When CsAg3S2 (C2/m) is measured, the volume is 24.09 Å³/atom (diffraction). DFT (PBEsol) predicts that CsAg3S2 in C2/m has a cell volume per atom of 23 Å^3/atom.
Experiment gives NiO (Fm-3m) a volume of 9.11 Å³/atom (diffraction). DFT (PBE) gives NiO in Fm-3m (remark: not the ground state) a cell volume per atom of 9 Å^3/atom.
EAM (force field) gives CoNiCu in Imm2 a cell volume per atom of 11 Å^3/atom.
Experimentally, HfN (Fm-3m) has a volume of 11.53 Å³/atom (diffraction). DFT (PBE) gives rock-salt hafnium nitride a cell volume per atom of 12 Å^3/atom.
DFT (PBE) gives Hf2S (dihafnium sulfide) in P63/mmc, hexagonal a cell volume per atom of 19 Å^3/atom.
DFT-LDA predicts that FeB-type titanium monosilicide in Pnma, orthorhombic has a cell volume per atom of 14 Å^3/atom.
Experimentally, Ga2La (P6/mmm) has a volume of 23.71 Å³/atom (diffraction). r2SCAN meta-GGA predicts that Ga2La in Imma, orthorhombic has a cell volume per atom of 23 Å^3/atom.
GFN1-xTB (tight binding) gives luzonite Ga3AlAs4 in P-43m, cubic a cell volume per atom of 23 Å^3/atom.
Experiment gives Ba2YNbO6 (Fm-3m) a volume of 14.99 Å³/atom (diffraction). r2SCAN meta-GGA gives cubic double perovskite BYNO a cell volume per atom of 15 Å^3/atom.
As measured, In (I4/mmm) has a volume of 25.49 Å³/atom (diffraction). r2SCAN+D4 gives In (indium) in Fm-3m, cubic a cell volume per atom of 26 Å^3/atom.
DFT (PBEsol) gives CuRu3 in Pm-3m a cell volume per atom of 13 Å^3/atom.
In the lab, SnAu (P63/mmc) shows a volume of 22.35 Å³/atom (diffraction). PET-OMAD-S (machine-learned potential) predicts that δ-SnAu in P63/mmc, hexagonal has a cell volume per atom of 22 Å^3/atom.